At the DFT-r2SCAN level, NiTi₂ (Fd-3m, no. 227) shows an atomic volume of 15 Å3/atom. In experiments on it, the volume is 14.94 Å³/atom (diffraction).

At the DFT-r2SCAN level, the (01-12) surface of Be₃CoNi₂ (P-3m1, no. 164) (non-spin-polarized) shows a surface energy σ of 2.9 J/m².

According to DFT-r2SCAN, LaZnSi (P-6m2) has an atomic volume of 23 Å3/atom.

At the DFT-r2SCAN level, BeCMg₂ (R3m, no. 160) shows a mass density of 2.26 g/cm3, an energy relative to competing phases of 174 meV atom⁻¹, a cohesive energy of 3.64 eV atom⁻¹ and a density of states at the Fermi level of 0.13 per eV per atom.